* InGa3As3Sb (space group Cm), +4.5% uniaxial strain along [001]: mBJ (remark: doubtful: the gap is so narrow that the bands may be crossed or inverted) computed direct band gap 0.082 eV
* Al8Te2Se3S3 (space group Cm): r2SCAN+D3(BJ) computed direct band gap 1.568 eV
* HfZr2SnS8 (space group Cm): LAK computed direct band gap 1.466 eV
* Li8Te3O (space group Pm-3m): HSE06@PBE computed direct band gap 2.377 eV
* zinc-blende Si0.5Ge0.5, under biaxial strain of -0.8% in the (110) plane: GW (G₀W₀@PBE) computed direct band gap 2.649 eV
* Sr3ZrHf2O9 (space group P4/mmm): HSE06 computed direct band gap 5.444 eV
* lithium niobate-type ZnGeO3: HSE06@PBE computed direct band gap 3.053 eV
* Ca2ZnP2 (space group I4/mmm): PBEsol computed direct band gap 1.085 eV
* AuBr, two-dimensional (2D) nanosheet, in-plane uniaxial ε = +6%, ⊥ shortest lattice translation, other dimensions kept constant: HSEsol computed direct band gap 3.150 eV
* chalcopyrite BeSiN2 (space group I-42d), [001] axis strained by +2.4%, remaining dimensions unchanged: PBE0@PBE computed direct band gap 5.611 eV
* cubic diamond (C), +3.6% (001) biaxial strain, out-of-plane dimension fixed: PBEsol0 computed direct band gap 6.874 eV [experimental value: unstrained C (Fd-3m): smallest direct gap 7.3 eV (ultraviolet reflectance with Kramers-Kronig analysis)]
* ordered Cs0.5Li0.5Te0.25Se0.75 (space group P3m1), at 0.5 GPa: HSE06@PBE computed direct band gap 1.712 eV
* WO3 (space group P4/nmm): HSE06 computed direct band gap 1.693 eV [experimental value: WO3 (P21/c): smallest direct gap 3.5 eV (direct optical gap, photoelectrochemical)]
* LaBiLu2O6 (space group P-3m1): vdW-DF2 computed direct band gap 1.885 eV
* SnPt2Se6, two-dimensional (2D) nanosheet, +2% in-plane biaxial strain: PBE computed direct band gap 1.362 eV
* griceite (LiF): GW (G₀W₀@PBE) computed direct band gap 13.56 eV [experimental value: band gap 13.6 eV (direct)]
* ordered Hf0.5Zr0.5SnSe4 (space group C2), under biaxial strain of -2% in the (010) plane: PBEsol computed direct band gap 0.771 eV
* ScIn2BN4 (space group Pm): revTPSS computed direct band gap 0.812 eV
* ordered ZnS0.75Se0.25 (space group P3m1): B3LYP computed direct band gap 2.853 eV
* Ba3GeSe4 (space group Pm-3m), on the lattice of Ba3GeS4: HSE06@PBE (remark: doubtful: the k-mesh, or the interpolation on it, may be too coarse) computed direct band gap 1.693 eV
* Rb6OBr4 (space group R-3c): AM05 computed direct band gap 1.791 eV
* rhombohedral GeSe: GW (G₀W₀@PBE) (remark: doubtful: the step to a band edge, which was taken from another method's bands, may not hold here) computed direct band gap 0.227 eV [experimental value: GeSe (orthorhombic layered, Pnma): smallest direct gap 1.21 eV (300 K, photoreflectance)]
* InAlO3 (space group Imma): LAK computed direct band gap 2.841 eV
* ordered In0.25Ga0.5Al0.25P (space group Pm): HSE06@PBE computed direct band gap 2.039 eV